{"compound": "Ta₂W₃N₅", "space_group": "Cm, no. 8", "system": "(010)-plane biaxial strain: -1.5%", "method": "revTPSS", "DOS near E_F (about ±0.2 eV) [states/eV per atom]": 0.423}
{"compound": "Ru₂CoAgAl₄", "space_group": "R3̄m, no. 166", "method": "LDA", "DOS near E_F (about ±0.2 eV) [states/eV per atom]": 0.387}
{"compound": "B2 CoGa", "method": "PBE", "DOS near E_F (about ±0.2 eV) [states/eV per atom]": 0.622}
{"compound": "BaMnPb2", "space_group": "I4/mmm", "method": "PBEsol", "DOS near E_F (about ±0.2 eV) [states/eV per atom]": 0.755, "maximum local spin moment [Bohr magnetons]": 3.594}
{"compound": "BaPbRu₂O₆", "space_group": "I4̄2m, no. 121", "method": "r2SCAN", "DOS near E_F (about ±0.2 eV) [states/eV per atom]": 0.274, "spin polarisation near the Fermi level [%]": -71.59, "maximum local spin moment [Bohr magnetons]": 1.436}
{"compound": "Cu₂NiPbS₄", "space_group": "I4̄, no. 82", "method": "revTPSS", "DOS near E_F (about ±0.2 eV) [states/eV per atom]": 0.635}
{"compound": "TaNbAsP", "space_group": "Imm2, no. 44", "system": "[100] axis strained uniaxially by +3%", "method": "PBE", "remark": "doubtful: the k-mesh, or the interpolation on it, may be too coarse", "DOS near E_F (about ±0.2 eV) [states/eV per atom]": 0.159, "average electron speed at the Fermi level [10⁵ m/s]": 3.171}
{"compound": "SrTi₂SnS₆", "space_group": "P4/mmm, no. 123", "system": "at 4 gigapascals", "method": "PBEsol", "DOS near E_F (about ±0.2 eV) [states/eV per atom]": 0.285}
{"compound": "YZrPt4", "space_group": "F-43m", "system": "at 15 GPa", "method": "WC", "DOS near E_F (about ±0.2 eV) [states/eV per atom]": 0.571}
{"compound": "ordered HgS₀.₅Se₀.₅", "space_group": "R3̄m, no. 166", "method": "PBE", "DOS near E_F (about ±0.2 eV) [states/eV per atom]": 0.486, "average electron speed at the Fermi level [10⁵ m/s]": 5.382, "VRH shear modulus G [GPa]": 16.68, "Young's modulus E in the Hill approximation [GPa]": 45.88, "stiffness matrix element C11 [GPa]": 85.70, "stiffness matrix element C12 [GPa]": 50.59}
{"compound": "AgCuAl₂", "space_group": "Fm3̄m, no. 225", "method": "PBEsol", "DOS near E_F (about ±0.2 eV) [states/eV per atom]": 0.390, "average electron speed at the Fermi level [10⁵ m/s]": 8.793}
{"compound": "Zr₃Mo₃GaSn", "space_group": "R3, no. 146", "method": "LDA", "DOS near E_F (about ±0.2 eV) [states/eV per atom]": 1.111}
{"compound": "ZrWN2", "space_group": "R-3m", "method": "r2SCAN", "DOS near E_F (about ±0.2 eV) [states/eV per atom]": 0.439, "average electron speed at the Fermi level [10⁵ m/s]": 6.312}
{"compound": "Al₂Pb", "space_group": "I4/mmm, no. 139", "method": "LDA", "DOS near E_F (about ±0.2 eV) [states/eV per atom]": 0.485, "average electron speed at the Fermi level [10⁵ m/s]": 11.00}
{"compound": "Sr2Ga3Al5", "space_group": "P2", "system": "at 4 GPa", "method": "r2SCAN", "DOS near E_F (about ±0.2 eV) [states/eV per atom]": 0.210}
{"compound": "B2 ScRu", "method": "WC", "DOS near E_F (about ±0.2 eV) [states/eV per atom]": 0.973, "average electron speed at the Fermi level [10⁵ m/s]": 4.951}
{"compound": "ordered InP₀.₅Sb₀.₅", "space_group": "P3m1, no. 156", "system": "at 4 gigapascals", "method": "PBE", "DOS near E_F (about ±0.2 eV) [states/eV per atom]": 0.035}
{"compound": "alpha-MoSi₂", "space_group": "I4/mmm, no. 139", "system": "(110)-plane biaxial strain: -1%", "method": "optB86b-vdW", "DOS near E_F (about ±0.2 eV) [states/eV per atom]": 0.082}
{"compound": "GdZnTl", "space_group": "P6₃/mmc, no. 194", "method": "r2SCAN+D3(BJ)-ATM", "remark": "doubtful", "DOS near E_F (about ±0.2 eV) [states/eV per atom]": 0.391, "spin polarisation near the Fermi level [%]": -6.73}
{"compound": "YHf₂Ta", "space_group": "Pmm2, no. 25", "system": "(001)-plane biaxial strain: -2.4%, cell clamped out of plane", "method": "PBE", "DOS near E_F (about ±0.2 eV) [states/eV per atom]": 0.992, "average in-plane stress (tensile positive) [GPa]": -6.229}
{"compound": "HfAuTeSe", "space_group": "R3m", "system": "at 8 GPa", "method": "PBEsol", "DOS near E_F (about ±0.2 eV) [states/eV per atom]": 0.589, "average electron speed at the Fermi level [10⁵ m/s]": 5.057}
{"compound": "PdSn₄", "space_group": "Ccce, no. 68", "system": "fixed AuSn₄ cell", "method": "PW91", "DOS near E_F (about ±0.2 eV) [states/eV per atom]": 0.408}
{"compound": "ZrTaTi₂Si₄", "space_group": "Pmmm, no. 47", "method": "vdW-DF-cx", "DOS near E_F (about ±0.2 eV) [states/eV per atom]": 0.550}
{"compound": "WTaS₃Se", "space_group": "P3m1, no. 156", "method": "LDA", "DOS near E_F (about ±0.2 eV) [states/eV per atom]": 0.395}
{"compound": "Ba₂RuSnO₆", "space_group": "P4/mmm, no. 123", "system": "(001)-plane biaxial strain: +1%", "method": "LDA", "DOS near E_F (about ±0.2 eV) [states/eV per atom]": 0.478}
{"compound": "Co₆ZnGeC₂", "space_group": "P4/mmm, no. 123", "system": "(001)-plane biaxial strain: -0.8%", "method": "LDA", "DOS near E_F (about ±0.2 eV) [states/eV per atom]": 0.560, "energy difference ΔE with respect to the unstrained lattice [meV atom⁻¹]": 2.197, "average in-plane stress (tensile positive) [GPa]": -4.497}
{"compound": "CoGe", "space_group": "R-3m", "system": "-0.5% biaxial strain in the (11-20) plane", "method": "rev-vdW-DF2", "DOS near E_F (about ±0.2 eV) [states/eV per atom]": 0.834, "average electron speed at the Fermi level [10⁵ m/s]": 3.432, "spin polarisation near the Fermi level [%]": -14.87, "maximum local spin moment [Bohr magnetons]": 0.172}
{"compound": "Si₇C", "space_group": "Amm2, no. 38", "system": "(001)-plane biaxial strain: -2.4%", "method": "MS2", "DOS near E_F (about ±0.2 eV) [states/eV per atom]": 0.045}
{"compound": "Sr₂TiRuO₆", "space_group": "P4/mmm, no. 123", "system": "at 2 gigapascals", "method": "PBE", "remark": "doubtful", "DOS near E_F (about ±0.2 eV) [states/eV per atom]": 0.363, "spin polarisation near the Fermi level [%]": 5.42, "maximum local spin moment [Bohr magnetons]": 0.100}
{"compound": "NdMn₂Si₂", "space_group": "I4/mmm, no. 139", "system": "[001] axis strained uniaxially by -2%", "method": "PBEsol", "DOS near E_F (about ±0.2 eV) [states/eV per atom]": 1.562, "spin polarisation near the Fermi level [%]": 58.12, "maximum local spin moment [Bohr magnetons]": 2.855, "energy difference ΔE with respect to the unstrained lattice [meV atom⁻¹]": 2.642, "uniaxial normal stress (compression negative) [GPa]": -2.654, "experiment": "unstrained NdMn2Si2 (I4/mmm): ordered moment = 2.83 μB (for Nd, 1.6 K, neutron diffraction)"}
{"compound": "Si4Ge3C", "space_group": "P-43m", "method": "LDA", "DOS near E_F (about ±0.2 eV) [states/eV per atom]": 0.062}
{"compound": "SrSbSe₂Br", "system": "two-dimensional structure", "method": "vdW-DF-C09", "DOS near E_F (about ±0.2 eV) [states/eV per atom]": 0.380}